Calculated properties

CePt (space group Cmcm) | PET-OMat-S (machine-learned potential) | volume per atom 24 Å^3/atom [experiment: volume = 23.78 Å³/atom (diffraction)]
Zr4GaCo (space group I422) | HSE06 hybrid DFT | volume per atom 19 Å^3/atom